DFT results

V3Sb2O8 (P2_1/c) was studied in PBE+U, where its formation energy from the elements equals -2.08 eV per atom.
potassium hexafluoroplatinate (P-3m1) was studied in PBE, where its formation energy from the elements equals -2.16 eV per atom. Experiment gives K2PtF6 (P-3m1) a formation enthalpy of -2055 kJ/mol (at 298 K, by solution calorimetry).